As measured, PbClF (P4/nmm) has a band gap of 5.2 eV (single crystal, reflection spectroscopy). When matlockite lead chlorofluoride is calculated with DD-RSH-CAM with spin-orbit coupling, the calculated band gap is 5.14 eV. When Mg3Zn2O5 [I4/mmm] is calculated with an optimally tuned hybrid with spin-orbit coupling, the calculated band gap is 5.26 eV. When Ge2Cl [P-3m1] (start: r²SCAN) is calculated with GW (G0W0 from r²SCAN), the calculated band gap is 1.26 eV. We ran HSE06 on NaAsTe₂ [Cc, #9] and found that its calculated band gap is 1.03 eV. When CuNaSe [P6₃/mmc, #194] is calculated with HSE06, the calculated band gap is 1.22 eV. We ran G0W0 with spin-orbit coupling on Bi₂TlCsS₄ [P2/m, #10] and found that its calculated band gap is 1.23 eV. We ran HSE06 on rubidium tetrafluoroaluminate [Amm2, #38] and found that its calculated band gap is 9.18 eV. We ran r²SCAN+rVV10 on VLiN₂ [I-42d, #122] and found that its calculated band gap is 1.63 eV. When SbBr₂ [P4/nbm, #125] is calculated with r²SCAN+D4, the calculated band gap is 0.54 eV. When AlRbBr₄ [I4₁/a, #88] is calculated with HSE06, the calculated band gap is 5.29 eV. When In₂CaP₂ [P6₃/mmc, #194] (start: r²SCAN) is calculated with GW (G0W0 from r²SCAN), the calculated band gap is 1.28 eV. When ScBiBr₆ [R3, #146] is calculated with HSE06, the calculated band gap is 4.23 eV. We ran r²SCAN+rVV10 on Ga₂MgAs₂S₄ [P-3m1, #164] and found that its calculated band gap is 1.43 eV. When αII-vanadyl phosphate is calculated with DD-r²SCANH, the calculated band gap is 3.98 eV. We ran r²SCAN on CuTi₂H₃ [I4/mmm, #139] and found that its calculated band gap is 0.00 eV. When TcNb [Pm-3m, #221] is calculated with r²SCAN, the calculated band gap is 0.00 eV. When BiN₂H₆I₃ [C2/m, #12] is calculated with HSE06+D3, the calculated band gap is 1.08 eV. We ran r²SCAN+D4 on MoW₂S₆ [Cm, #8] and found that its calculated band gap is 1.10 eV. As measured, MoO3 (orthorhombic layered, Pnma) has a band gap of 3.0 eV. When molybdenum(VI) oxide [P6₃/m, #176] is calculated with HSE06, the calculated band gap is 4.28 eV. We ran r²SCAN+rVV10 on NiCsP [Cmcm, #63] and found that its calculated band gap is 0.00 eV. We ran HSE06 on NaKB₂O₄ [R-3, #148] and found that its calculated band gap is 5.92 eV. We ran HSE06 on Rb2NiCl6 [Fm-3m] and found that its calculated band gap is 1.66 eV. When Li₂KBN₂ [I4/mmm, #139] is calculated with HSE06, the calculated band gap is 4.45 eV. We ran GW (G0W0 from r²SCAN) on Cd₃Li₂SiSb₄ [I-42m, #121] (start: r²SCAN) and found that its calculated band gap is 0.78 eV.